Simulation summary

## TbCu(SO4)(OH)3 in Pnma, #62
r²SCAN+U results
mean atomic volume: 10.6 A^3/atom
expt.: volume = 10.64 Å³/atom (223 K, diffraction)

## YAg5Ga7 in Imm2
DFT (r2SCAN) results
E_f: -0.12 eV per atom

## V5W4Rh in P4/mmm, #123
DFT (r2SCAN) results
V–W nearest-neighbor distance: 2.62 Å
V–Rh nearest-neighbor distance: 2.65 Å

## C15H16N2O3 in P-1, #2
r²SCAN+rVV10 results
energy above the convex hull: 163 meV atom⁻¹
cohesive energy: 4.98 eV per atom
density: 1.39 g/cm^3